Computed values

hybrid DFT (HSE06) predicts that SnPb2MgSe4 (C2/m) (P = 3 GPa) has a volume of 25 Å³/atom.
Measurements on unstrained Ga2O3 (C2/m) find a volume of 10.44 Å³/atom (273 K, diffraction). vdW-DF-cx predicts that beta-Ga2O3 ((010)-plane biaxial strain: -1.5%) has a volume of 11 Å³/atom.
DFT (PBEsol) gives Cu3Hg2Ag (P-3m1) a volume of 15 Å³/atom.
DFT (r2SCAN) predicts that NiWTi2 (Immm) has a volume of 15 Å³/atom.